Computed values

At the GGA-PBEsol level, Al5Hf (Cmmm, #65) shows a mean atomic volume of 16.7 Å3/atom.
According to LDA, ZnIn2Se4 (P-42m) (+2% biaxial strain in the (001) plane) has a mean atomic volume of 26.0 Å3/atom. When unstrained ZnIn2Se4 (I-4) is measured, the volume is 26.60 Å³/atom (diffraction).
At the HSE level, ZnHg2MgS4 (R3m, #160) shows a mean atomic volume of 23.6 Å3/atom.
According to GGA-PBEsol, cubic ZrBaO3 (Pm-3m, #221) (uniaxial [001] strain of +1%) has a mean atomic volume of 14.7 Å3/atom. In experiments on unstrained ZrBaO3 (Pm-3m), the volume is 14.73 Å³/atom (diffraction).
At the GGA-PBEsol level, La6P2Se3S (C2) shows a mean atomic volume of 26.6 Å3/atom.
According to rVV10, MoNb3S8 (R3m, #160) has a mean atomic volume of 19.6 Å3/atom.
According to r²SCAN, NaKH2 (R3m) has a mean atomic volume of 18.2 Å3/atom.
At the r²SCAN level, PbMg2GePAs3 (P1, #1) shows a mean atomic volume of 26.2 Å3/atom.
At the PET-OMAD-S (machine-learned potential) level, Ru4Y2Ge2AsP (Amm2, #38) shows a mean atomic volume of 16.7 Å3/atom.
At the SOGGA level, GaInScY (F-43m, #216) shows a mean atomic volume of 21.8 Å3/atom.
According to r²SCAN, Si (Ia-3, #206) (under an applied pressure of 4.5 GPa) has a mean atomic volume of 17.5 Å3/atom. As measured, Si (Ia-3) at ambient pressure has a volume of 18.26 Å³/atom (diffraction).
At the vdW-DF-cx level, Cd2CaP2 (P-3m1, #164) shows a mean atomic volume of 22.0 Å3/atom. As measured, it has a volume of 22.28 Å³/atom (diffraction).
At the rVV10 level, HfSn3S3Se5 (P3m1) shows a mean atomic volume of 25.5 Å3/atom.
At the GGA-PBEsol level, Be2SSe (I-42d, #122) (uniaxial [100] strain of +0.8%) shows a mean atomic volume of 15.5 Å3/atom.
At the BEEF-vdW level, Al4Ru5Nb (P4/mmm, #123) shows a mean atomic volume of 14.2 Å3/atom.
According to HSE, Rb2LiYI6 (Fm-3m) has a mean atomic volume of 42.7 Å3/atom.
According to GGA-PBEsol, Sn2Ge3S2Se3 (R3m, #160) (under an applied pressure of 0.5 GPa) has a mean atomic volume of 22.3 Å3/atom.
At the r²SCAN level, ZnHgCd2Se4 (Amm2, #38) shows a mean atomic volume of 27.4 Å3/atom.
At the GGA-PBEsol level, In2RhY (Cmcm, #63) ((100) biaxial strain, ε = -0.8%) shows a mean atomic volume of 20.9 Å3/atom.
At the MACE-MPA-0 (machine-learned potential) level, CoNiCuAl3 (Amm2) shows a mean atomic volume of 12.5 Å3/atom.
At the MS2 level, Cu3GeN (Pm-3m, #221) shows a mean atomic volume of 12.3 Å3/atom.
According to r²SCAN, TaV2HfC4 (Pmm2, #25) has a mean atomic volume of 10.4 Å3/atom.
According to B1WC, InSr2KBr6 (R3, #146) has a mean atomic volume of 37.8 Å3/atom.
According to PET-OMAD-S (machine-learned potential), AlGaB2N4 (R3m, #160) ((0001) biaxial strain, ε = +0.5%) has a mean atomic volume of 8.4 Å3/atom.
At the SevenNet-0 (machine-learned potential) level, ScGd3O (Pm-3m, #221) (under an applied pressure of 4.5 GPa) (remark: not the ground state) shows a mean atomic volume of 22.6 Å3/atom.
At the r²SCAN level, B2PAs (I-42d, #122) shows a mean atomic volume of 12.6 Å3/atom.
At the GGA-PBEsol level, Au2YMg (Fm-3m, #225) shows a mean atomic volume of 19.9 Å3/atom.
At the SCAN+rVV10 level, AlNiRuMn (F-43m, #216) (uniaxial [001] strain of +2.25%) shows a mean atomic volume of 12.5 Å3/atom.
According to WC, TlPtHfLi (F-43m, #216) has a mean atomic volume of 17.1 Å3/atom.
According to PET-OMAD-S (machine-learned potential), WZn2CaO6 (R3, #146) has a mean atomic volume of 11.8 Å3/atom.
According to mBEEF, LaRuZnB2 (I-4m2) has a mean atomic volume of 14.8 Å3/atom.
According to HISS, D019 InTi3 has a mean atomic volume of 17.7 Å3/atom.